r2SCAN+D3(BJ) run on titanium molybdenum sulfide (TiMoS4) (P-6m2), ε_biax = -1.5% in the (0001) plane finished: a = 3.195 Å, cell length c = 12.21 Å, crystallographic density Dx = 4.187 g/cm3, mean nearest-neighbour distance = 2.400 Å, shortest Ti–neighbor distance in the first coordination shell = 2.395 Å, distance from Ti to its farthest first-shell neighbor = 2.395 Å
GFN1-xTB (tight binding) run on InAl5P6 (Cm) (remark: without LO-TO splitting) finished: highest phonon wavenumber at q = 0 (without LO–TO splitting) = 400 cm^-1
PBE run on ordered Cd0.5Hg0.5S0.75Se0.25 (P3m1), ε_biax = -2% in the (10-10) plane finished: wavenumber of the lowest-lying optical phonon at the Brillouin zone centre (negative if imaginary) = 21.48 cm^-1
PBEsol run on B2 NiMn (Pm-3m), at 10 GPa finished: magnetization M = 2.1 μB per atom
LDA run on TiO2(B) finished: calculated band gap = 2.8 eV [lab value: band gap = 3.0 eV (TiO2 (B), n-type)]
HSE06@PBE run on strontium aluminum niobium oxide (Sr2AlNbO6) (P4/mmm), uniaxial strain ∥ [100]: +0.75% finished: calculated band gap = 2.5 eV
PBE run on AgIn4AuSn4 intermetallic (C2), +2.4% (010) biaxial strain, out-of-plane dimension fixed finished: calculated band gap = 0.0 eV
MACE-MPA-0+D3(BJ) (machine-learned potential) run on ordered In0.5Ga0.5S0.5Se0.5 (P-6m2), at 4 GPa finished: wavenumber of the lowest-lying optical phonon at the Brillouin zone centre (negative if imaginary) = 12.24 cm^-1
PBE run on potassium gold oxide (KAuO2) (Cmcm), uniaxial strain ∥ [001]: +2% (remark: doubtful) finished: hole conductivity effective mass (directional harmonic mean) = 2.251 m₀, E_strain = 3.899 meV atom⁻¹
PBEsol run on ordered Mg0.6Zn0.4Se (Immm) finished: calculated smallest direct gap = 0.430 eV
PBE run on lithium niobium bismuth oxide (Li2NbBiO6) (R-3) finished: calculated smallest direct gap = 1.818 eV
PBEsol run on W4VN5 (I4/m), at 1.5 GPa finished: a = 6.839 Å, cell length c = 4.223 Å, crystallographic density Dx = 14.40 g/cm3, mean nearest-neighbour distance = 2.098 Å, shortest W–neighbor distance in the first coordination shell = 2.132 Å, distance from W to its farthest first-shell neighbor = 2.309 Å
PBEsol run on CuAu-type NiPt, ferromagnetic (001) planes stacked antiferromagnetically finished: magnetization M = 0.0 μB per atom [lab value: Ni0.5Pt0.5 (alloy, Fm-3m): saturation moment per atom = 0.22 μB (average moment per atom)]
PBE+D3 run on RbAsF6 (R-3), -2.4% strain along [0001], no Poisson relaxation (remark: doubtful: this method may have relaxed the cell to another structure than the given one) finished: calculated band gap = 4.4 eV
PBE run on Pt3SeS5, isolated sheet, both in-plane lattice constants changed by +1.5% finished: E_strain = 5.287 meV atom⁻¹, mean normal membrane stress (tension positive) = 1.540 N/m
LAK run on tantalum chromium nitride (Ta3Cr3N4) (P4mm) (remark: doubtful: a missing or small moment may come from starting with too little spin, or none) finished: DOS within ~0.2 eV of EF = 0.567 states/eV per atom
r2SCAN run on sodium niobium oxide (NaNbO3) (R3m), ε_biax = +0.75% in the (0001) plane finished: E_strain = 1.224 meV atom⁻¹, mean in-plane stress σ∥ (positive = tensile) = 2.081 GPa
PET-MAD-S 1.6 (machine-learned potential) run on tungsten nitride (WN) (P63mc) finished: wavenumber of the lowest-lying optical phonon at the Brillouin zone centre (negative if imaginary) = 85.64 cm^-1
PBE+D3(BJ) run on NbW3S2Se6 (Cm) finished: a = 25.68 Å, b-axis lattice constant = 3.284 Å, cell length c = 5.685 Å, crystallographic density Dx = 8.391 g/cm3, mean nearest-neighbour distance = 2.480 Å, cell angle beta (conventional cell) = 102.6 degrees
PBEsol run on K2Li8NbSbO10 (P1) finished: cell volume per atom = 11 Å³/atom
revTPSS run on MnFe2Co intermetallic (P-6m2) (remark: doubtful) finished: DOS within ~0.2 eV of EF = 1.074 states/eV per atom, average vF = 2.949 10⁵ m/s, electron spin polarization in an energy window around EF = -15.77 %, largest local magnetic moment (spin contribution) = 1.425 μ_B
MACE-MPA-0 (machine-learned potential) run on potassium iron antimonide (KFe2Sb2) (I4/mmm) finished: wavenumber of the lowest-lying optical phonon at the Brillouin zone centre (negative if imaginary) = 72.31 cm^-1
r2SCAN+D3(BJ)-ATM run on C (Fd-3m), ε_biax = +3% in the (001) plane finished: cell volume per atom = 6 Å³/atom [lab value: unstrained C (Fd-3m): volume = 5.67 Å³/atom (diffraction)]
PBEsol run on willemite-II Si3N4 (I-43d) finished: wavenumber of the lowest-lying optical phonon at the Brillouin zone centre (negative if imaginary) = 273.1 cm^-1, average high-frequency dielectric constant = 4.732 [lab value: Si3N4 (amorphous): electronic permittivity = 3.8]